Computed values

| Formula | Symmetry | System | Theory | Remark | Net moment [μB per atom] | experiment |
|---|---|---|---|---|---|---|
| L12 FePt3 | Pm-3m | -0.8% biaxial strain in the (001) plane | r²SCAN | not the ground state | 1.18 | unstrained FePt3 (disordered, Fm-3m): saturation moment per atom = 1 μB (disordered by plastic deformation, 24.9 at.% Fe) |
| tetragonal Ti2FeIr2PdAl2 | P-4m2 | - | LDA | - | 0.07 | - |
| orthorhombic NbCo5 | Cmmm | - | r2SCAN+rVV10 | - | 1.08 | - |
| trigonal Cd3HgMn2Te6 | P3m1 | - | HSE06 | not the ground state | 0.83 | - |
| trigonal Mn5HgS2Te4 | P3m1 | - | r²SCAN | not the ground state | 2.08 | - |
| orthorhombic Fr2Mn2BrCl5 | Amm2 | +0.8% axial strain in the [100] direction | AM05+U | not the ground state | 1.00 | - |
| orthorhombic V2HfWS8 | Pmm2 | - | r2SCAN+D3(BJ) | - | 0.14 | - |
| monoclinic K2NiF2Br2 | C2/m | - | HISS | - | 0.29 | - |
| tetragonal FePd2Cu | P4/mmm | - | r2SCAN+rVV10 | - | 0.94 | - |
| monoclinic AgMnO2 | C2/m | +2% biaxial strain parallel to (100), zero out-of-plane strain | r²SCAN | not the ground state | 1.00 | - |
| L10 iron platinum | P4/mmm | - | r2SCAN+SOC | - | 1.77 | net moment = 1.7 μB/atom |
| tetragonal PdPtNi2 | P4/mmm | keeping the FePtNi2 lattice | SCAN | - | 0.60 | - |
| monoclinic CrCoNi3 | Cm | - | HSE12s | - | 1.88 | - |
| tetragonal EuNiZnAl2 | I4mm | - | HISS | - | 1.44 | - |
| orthorhombic GdIr3Pt2 | Cmmm | - | HSE06 | - | 1.14 | - |
| FeCo2NiN | P4/mmm | - | HSE06 | - | 1.44 | - |